Crystal  Symmetry  System  Functional  Remark  Calculated band gap Eg [eV]  expt.
cadmium tin oxide (CdSnO2)  #99  -  PBE+D3(BJ)  doubtful  0.6  -
Pd-Fe compound PdFe  #221  -  DFT (LDA)  not the ground state  0.0  -
SnGeSe2  #26  biaxially strained by -0.75% in the (001) plane  HSE06@PBE  -  1.0  -
Ga2PAs  #156  P3m1 ordering, 17% unlike pairs  PBE0@PBE  -  2.6  Ga2PAs (alloy, F-43m): band gap = 2.0 eV (300 K)